Task: estimate the r2SCAN meta-GGA result for Fe4CoPtNi4 (Pm) (+4.5% biaxial strain in the (001) plane).
Answer: net spin moment 1.71 μ_B/atom

Task: estimate the r2SCAN+rVV10 result for ordered Nb0.5Ta0.5Co (P4/mmm).
Answer: net spin moment 0.92 μ_B/atom

Task: estimate the DFT (PBEsol) result for antiperovskite RhFe3N (Pm-3m) (+1% biaxial strain parallel to (001), zero out-of-plane strain).
Answer: net spin moment 1.65 μ_B/atom
When unstrained RhFe3N (Pm-3m) is measured, the net moment is 1.66 μB/atom (from the saturation magnetisation).

Q: What does DFT (PBEsol) give for Fe3Li2TeO8 (P63mc) ((0001) plane strained biaxially by +4.5%)?
A: The net spin moment is 0.99 μ_B/atom.

Q: What does DFT (PBEsol) give for Ga3PbCo3Mn (R3)?
A: The net spin moment is 0.63 μ_B/atom.

Q: What does DFT (PBEsol) give for Ru3VZr2Si3 (Amm2)?
A: The net spin moment is 0.13 μ_B/atom.

Task: estimate the DFT (PBEsol) result for a 2D sheet of NiCuO4 (in-plane strain: +2%, biaxial).
Answer: net spin moment 0.14 μ_B/atom

Q: What does RPBE give for NiRhMnGe (F-43m)?
A: The net spin moment is 1.10 μ_B/atom.